First-principles data

According to PBE, hexagonal LaAgO2 [P-6m2, #187] (-3% biaxial strain in the (0001) plane) has a lattice parameter a of 4.076 Å, a c lattice constant of 4.914 Å, a D_calc of 6.546 g/cc, an average distance from each atom to its closest neighbor of 2.354 Å, a shortest Ag nearest-neighbour distance of 2.354 Å and a maximum first-shell Ag–neighbour separation r_max of 2.457 Å.

According to r2SCAN, tetragonal Sr2Cu3O4Br2 [I4/mmm, #139] (+0.5% uniaxial strain along [001]) has a net spin moment of 0.09 Bohr magnetons per atom.

According to PW91, hexagonal LaAl3C3 [P63/mmc, #194] (remark: doubtful: it includes the strain energy of another functional's geometry) has an E_form of -0.23 eV atom⁻¹.

When ZrTiO4 (alloy, Pbcn) is measured, the band gap is 3.65 eV (diffuse reflectance at room temperature). According to r2SCAN, orthorhombic zirconium titanate [Pmn21, #31] has a calculated minimum vertical band gap of 3.881 eV.

At the r2SCAN level, cubic NaBaHfBiO6 [F-43m, #216] (-2.25% uniaxial strain along [110], other dimensions held) shows an average distance from each atom to its closest neighbor of 2.203 Å, a shortest Hf nearest-neighbour distance of 2.034 Å and a maximum first-shell Hf–neighbour separation r_max of 2.060 Å.

In the lab, BiFeO3 (perovskite) shows a saturation moment per atom of 0.01 μB (in a saturating field, 5 K, weak ferromagnetism of canted antiferromagnet, epitaxial film, SQUID magnetometry). According to rev-vdW-DF2, BiFeO3 [P4mm] (+4.5% biaxial strain in the (001) plane) has a net spin moment of 0.00 Bohr magnetons per atom.

According to PBEsol, a two-dimensional structure of Hf2N2FBr (remark: doubtful) has an ionization energy of 6.36 eV.

According to PBE+U, trigonal Eu3Ga4Si6 [P-3m1, #164] has a lattice parameter a of 4.167 Å and a c lattice constant of 19.16 Å.